DFT results

compound  space group  system  method  remark  result  experiment
omega-phase columbium  -  -  PET-OMat-S (machine-learned potential)  -  cell volume per atom 18.7 Å3/atom  Nb (Im-3m): volume 17.98 Å³/atom (diffraction)
digallium pentatelluride  I4/m, tetragonal  -  PBE  -  formation energy -0.25 eV atom⁻¹  -
Pd3Bi2AlI2  I-4m2, tetragonal  same cell size and shape as Pd3In2AlI2  PBE+D3(BJ)  -  theoretical E_gap 0.00 eV  -
BaSrHfZrO6  Pmmm, orthorhombic  +0.5% axial strain in the [001] direction  PBEsol  -  longest O–neighbour distance in the first coordination sphere 2.082 angstrom; average strain perpendicular to the loading direction -0.133 %  -
WMo2N3  C2/m, monoclinic  +4.5% shear deformation between [001] and [010]  PBE  -  average distance from each atom to its closest neighbor 2.147 angstrom; minimum first-shell coordination distance d_min of W 2.141 angstrom; longest W–neighbour distance in the first coordination sphere 2.215 angstrom  -
Na6SbBi  P-6m2, hexagonal  -  PBE  without LO-TO splitting  highest-frequency Γ mode without LO–TO splitting 188 cm⁻¹  -
ZrTaSe4  -  sheet, +3.2% biaxial strain in its plane  PET-OMat-S (machine-learned potential)  -  ΔE vs. the undeformed cell 19.52 meV per atom; avg. in-plane σ2D (tension > 0) 2.366 N/m  -
CaCdBiF  P4/nmm, tetragonal  -  PBEsol  without LO-TO splitting  highest-frequency Γ mode without LO–TO splitting 217 cm⁻¹  -
Ga2AlAs2Sb  P3m1, trigonal  -  SevenNet-0 (machine-learned potential)  -  lowest zone-center optical phonon frequency (negative if imaginary) 47.75 cm⁻¹  -
HfTiZr2O8  I-42m  +1.5% biaxial strain in the (001) plane  PBEsol  -  lowest zone-center optical phonon frequency (negative if imaginary) 90.37 cm⁻¹; orientationally averaged electronic relative permittivity εr,∞ 5.693; orientationally averaged refractive index in the long-wavelength limit 2.386; birefringence n∥ − n⊥ relative to the optic axis -0.175  -
lithium bromide  Pm-3m, cubic  -  PBEsol  -  formation energy -1.41 eV atom⁻¹  LiBr (NaCl type, Fm-3m): formation enthalpy -83.9 kcal/mol (298 K)
InGa2AlSb4  R3m, rhombohedral  ε_biax = -1.5% in the (0001) plane  PBEsol  -  ΔE vs. the undeformed cell 4.770 meV per atom; average in-plane normal stress (+ tensile, − compressive) -1.673 GPa  -
hafnium dioxide  Pca21, orthorhombic  -  PBEsol  -  formation energy -3.61 eV atom⁻¹  HfO2 (monoclinic, P21/c): formation enthalpy -3.9547 eV/atom (298 K)
lithium metatantalate  R-3c, rhombohedral  -1.5% axial strain in the [1-100] direction  PBEsol  -  ΔE vs. the undeformed cell 1.808 meV per atom; stress along the uniaxial loading direction (positive for tension) -3.672 GPa  -
Ge3Sn  P-4m2, tetragonal  -2.4% axial strain in the [110] direction  TPSS  -  density of electronic states g(E) within roughly 0.2 eV on either side of the Fermi level 0.058 states/eV per atom; ΔE vs. the undeformed cell 3.117 meV per atom; stress along the uniaxial loading direction (positive for tension) -1.522 GPa  -
In5PAs4  I-4  -  MACE-MPA-0 (machine-learned potential)  -  formation energy -0.25 eV atom⁻¹  -
Co3Ni5B4  Amm2, orthorhombic  P = 6 GPa  PBE  -  magnetic moment per atom 0.14 μB/atom  -
PtNiGeSi  P4mm, tetragonal  -  WC  -  density of electronic states g(E) within roughly 0.2 eV on either side of the Fermi level 0.284 states/eV per atom  -
Ti8CN3  P2/m  +3% uniaxial strain along [010]  GFN1-xTB (tight binding)  doubtful: it relaxed to a cell whose proportions differ from the given one's by over 8%  cell volume per atom 12.5 Å3/atom  -
sodium lanthanum disulfide  R-3m, rhombohedral  P = 4.5 GPa  MACE-MPA-0 (machine-learned potential)  -  cell volume per atom 23.4 Å3/atom  -
Na2LaYO4  C2/m, monoclinic  -3% strain along the [100] axis, no transverse cell relaxation  LDA (VWN)  -  harmonic mean of the directional hole effective masses 1.430 m₀  -
KMgScN2  P-4m2, tetragonal  +2.4% axial strain in the [001] direction  PBE0+D3(BJ)-ATM  -  theoretical lowest direct bandgap 4.095 eV  -
ZnIn2HfO6  R-3, rhombohedral  -  SevenNet-l3i5 (machine-learned potential)  -  G_VRH 52.35 GPa; isotropic Young's modulus in the Voigt–Reuss–Hill (VRH) scheme 138.7 GPa; elastic constant C11 230.4 GPa; elastic constant C12 118.9 GPa; elastic constant C13 77.04 GPa; elastic constant C33 191.6 GPa  -
LaSc2S4I  P4/mmm, tetragonal  -2% axial strain in the [100] direction  LDA  -  theoretical lowest direct bandgap 0.423 eV  -
InGaO3  R-3, rhombohedral  +0.8% axial strain in the [0001] direction  PBEsol  -  cell volume per atom 11.2 Å3/atom  unstrained InGaO3 (P63/mmc): volume 11.42 Å³/atom (diffraction)
Ba2YTaF12  C222  -  PBEsol  doubtful  harmonic mean of the directional hole effective masses 5.929 m₀  -
NaLiNb2O6  R3  +1.5% biaxial strain in the (0001) plane  MACE-MPA-0 (machine-learned potential)  -  cell volume per atom 12.3 Å3/atom  -
InGaZnO4  R3m  -0.75% biaxial strain in the (0001) plane  PBE  -  lattice parameter a 3.331 angstrom; unit-cell edge length c 26.29 angstrom; D_calc 6.190 g/cc; average distance from each atom to its closest neighbor 2.005 angstrom; minimum first-shell coordination distance d_min of O 1.923 angstrom; longest O–neighbour distance in the first coordination sphere 2.212 angstrom  InGaZnO4 (amorphous): density 5.9 g/cm³ (film, X-ray reflectivity)
SnSi7C8  P3m1, trigonal  -  MACE-MPA-0+D3(BJ) (machine-learned potential)  -  lowest zone-center optical phonon frequency (negative if imaginary) 73.75 cm⁻¹  -
dicopper oxide  Pn-3m, cubic  -  revPBE  -  cell volume per atom 13.7 Å3/atom  volume 12.96 Å³/atom (diffraction)
LiAlSn2P4  I-4  at 6 GPa  PET-OMat-S (machine-learned potential)  -  cell volume per atom 21.3 Å3/atom  -
CoCuAl2  P4/mmm, tetragonal  -  SevenNet-l3i5 (machine-learned potential)  doubtful: it relaxed to a cell whose proportions differ from the given one's by over 8%  bulk elastic modulus 152 GPa  -